* GaPtCu6 (#123), -2% isotropic strain within the (110) plane: RPBE density of states within about 0.2 eV of the Fermi level 0.346 states/eV per atom
* Pt4GeSi (C2/m): AM05 density of states within about 0.2 eV of the Fermi level 0.251 states/eV per atom
* CsCl-type PdLi (Pm-3m): DFT-r2SCAN density of states within about 0.2 eV of the Fermi level 0.298 states/eV per atom, mean Fermi velocity 8.294 10⁵ m/s
* HfZrNbN3 (Imm2), +2% uniaxial strain along [100], other dimensions held: DFT-PBEsol density of states within about 0.2 eV of the Fermi level 0.314 states/eV per atom, energy relative to the unstrained cell 6.657 meV/atom, uniaxial stress, positive in tension 9.686 GPa
* ReW3 (#10), (001) biaxial strain, ε_∥ = +2%, ε_⊥ = 0: WC density of states within about 0.2 eV of the Fermi level 0.742 states/eV per atom, mean Fermi velocity 5.873 10⁵ m/s
* Ti2CN (#166), under 5 GPa pressure: DFT-PBEsol density of states within about 0.2 eV of the Fermi level 0.316 states/eV per atom, mean Fermi velocity 6.237 10⁵ m/s
* Bi (#129), under 4.5 GPa pressure: DFT-PBEsol density of states within about 0.2 eV of the Fermi level 0.500 states/eV per atom, mean Fermi velocity 13.78 10⁵ m/s
* Pb2SnGe (P-4m2): DFT (LDA) density of states within about 0.2 eV of the Fermi level 0.190 states/eV per atom, mean Fermi velocity 6.806 10⁵ m/s, shear modulus (Hill average) 17.03 GPa, Young's modulus (Hill average) 44.96 GPa, elastic constant C11 67.02 GPa, elastic constant C12 24.28 GPa
* SnEuO2Cl2 (#99): DFT-PBEsol (remark: doubtful) density of states within about 0.2 eV of the Fermi level 1.033 states/eV per atom, spin polarisation near the Fermi level 75.28 %
* Li2I3 (#167): DFT-PBEsol density of states within about 0.2 eV of the Fermi level 0.976 states/eV per atom
* AgVTe2 (R-3m): DFT (LDA) (remark: not the ground state) density of states within about 0.2 eV of the Fermi level 0.915 states/eV per atom, mean Fermi velocity 1.684 10⁵ m/s, spin polarisation near the Fermi level 90.61 %, largest spin moment on one atom 2.465 μB
* WVSe4, two-dimensional crystal, ε_biax = +1% in plane: DFT (LDA) density of states within about 0.2 eV of the Fermi level 0.655 states/eV per atom
* B2 MgLi (#221), under 3 GPa pressure: DFT-PBE density of states within about 0.2 eV of the Fermi level 0.399 states/eV per atom, mean Fermi velocity 9.273 10⁵ m/s
* Mn3W3B4 (#38): LAK density of states within about 0.2 eV of the Fermi level 0.294 states/eV per atom, spin polarisation near the Fermi level 29.31 %, largest spin moment on one atom 2.758 μB
* VRb4S4 (#215), (110) biaxial strain, ε_∥ = +2%, ε_⊥ = 0: DFT-PBE density of states within about 0.2 eV of the Fermi level 0.585 states/eV per atom, spin polarisation near the Fermi level 100 %, largest spin moment on one atom 0.960 μB, energy relative to the unstrained cell 2.124 meV/atom, mean in-plane stress, positive in tension 0.521 GPa
* Ni3Sn2Sb2 (C2/m): AM05 density of states within about 0.2 eV of the Fermi level 0.433 states/eV per atom
* TlWRb2F6 (#225): DFT-r2SCAN density of states within about 0.2 eV of the Fermi level 1.625 states/eV per atom
* Si3CGe2 (#119): optB88-vdW (remark: doubtful) density of states within about 0.2 eV of the Fermi level 0.064 states/eV per atom
* AgCo (#164): DFT-PBEsol density of states within about 0.2 eV of the Fermi level 0.594 states/eV per atom, mean Fermi velocity 4.887 10⁵ m/s, spin polarisation near the Fermi level -47.76 %, largest spin moment on one atom 1.825 μB
* AlTa (#65): r2SCAN+rVV10 density of states within about 0.2 eV of the Fermi level 0.406 states/eV per atom
* Ga4InPSb4 (#160), +1% isotropic strain within the (10-10) plane: DFT-PBEsol density of states within about 0.2 eV of the Fermi level 0.074 states/eV per atom, energy relative to the unstrained cell 1.652 meV/atom, mean in-plane stress, positive in tension 0.991 GPa
* NbSTe (#187): r2SCAN+rVV10 density of states within about 0.2 eV of the Fermi level 1.105 states/eV per atom
* monoclinic NbTe2, -0.8% isotropic strain within the (001) plane: PBE+D3(BJ) density of states within about 0.2 eV of the Fermi level 0.395 states/eV per atom, energy relative to the unstrained cell 1.815 meV/atom, mean in-plane stress, positive in tension -1.175 GPa
* CoTiLa2O6 (#225): DFT-PBEsol density of states within about 0.2 eV of the Fermi level 0.223 states/eV per atom, spin polarisation near the Fermi level 98.13 %, largest spin moment on one atom 0.880 μB [measured: CoTiLa2O6 (P21/c): ordered moment 2.88 μB (for Co, 1.5 K, neutron powder diffraction)]